Computed values

Q: What does DFT-HSE06 give for HfIr [#51]?
A: The theoretical band gap Eg is 0.00 eV.

Q: What does DFT-PBEsol give for BaMn2Sb2 [#139] (remark: not the ground state)?
A: The a-axis lattice constant is 4.432 Å, the lattice constant c is 12.58 Å, the density is 6.596 g/cm3, the mean NN distance is 2.828 Å, the distance from antimony to the closest atom in its first coordination shell is 2.644 Å and the d_max from Sb to its first coordination shell is 2.644 Å.
Measurements on it find a = 4.397, c = 14.33 Å (tetragonal ThCr2Si2-type, single crystal, 300 K, single-crystal XRD).

Task: estimate the DFT-HSE06 result for Sn2PbSi [#187] (on the lattice of Sn2GeSi) (remark: without LO-TO splitting).
Answer: ω_max(Γ) 483 cm^-1

Q: What does evGW@r2SCAN give for Hf3SnO8 [P2]?
A: The theoretical minimum vertical band gap is 6.550 eV.

Q: What does DFT-PBEsol give for Ba3Zn2Sb4 [C2/m]?
A: The heat of formation is -0.77 eV per atom.

Q: What does DFT-PBEsol give for NbMoRu [#129]?
A: The bulk resistivity × MFP, basal plane is 9.697 10⁻¹⁶ Ω m², the ρλ along the c-axis is 13.54 10⁻¹⁶ Ω m², the Poisson's ratio (Hill) is 0.336, the speed of sound (longitudinal, polycrystalline) is 5.968 km s⁻¹, the shear sound speed (polycrystalline) is 2.965 km s⁻¹ and the Debye temperature from elastic constants is 396.9 K.

Task: estimate the DFT-PBEsol result for Sc2InF7 [Cmmm].
Answer: average ε∞ 3.009 and isotropically averaged refractive index n(λ → ∞) 1.735

Q: What does DFT-r2SCAN give for ScCa2BiO6 [#146]?
A: The a-axis lattice constant is 5.665 Å, the lattice constant c is 14.27 Å, the density is 5.401 g/cm3, the mean NN distance is 2.122 Å, the distance from calcium to the closest atom in its first coordination shell is 2.328 Å and the d_max from Ca to its first coordination shell is 2.487 Å.

Task: estimate the DFT-HSE06 result for zirconium monogermanide [#63] (+3% biaxial strain in the (001) plane, other dimensions held).
Answer: theoretical band gap Eg 0.00 eV
Experimentally, unstrained ZrGe (Pnma) has a band gap of 0 eV (metallic, no gap).

Task: estimate the DFT (LDA) result for In3AlSb4 [#160].
Answer: V/N 32.3 A^3/atom

Q: What does PET-OMat-S (machine-learned potential) give for TaCoPtZn [#119] (remark: without LO-TO splitting)?
A: The ω_max(Γ) is 204 cm^-1.

Task: estimate the PET-OMAD-S (machine-learned potential) result for Ta4Ti2C3 [#156].
Answer: elastic stiffness constant C44 76.72 GPa, Poisson's ratio (Hill) 0.280, speed of sound (longitudinal, polycrystalline) 5.285 km s⁻¹, shear sound speed (polycrystalline) 2.921 km s⁻¹ and Debye temperature from elastic constants 408.8 K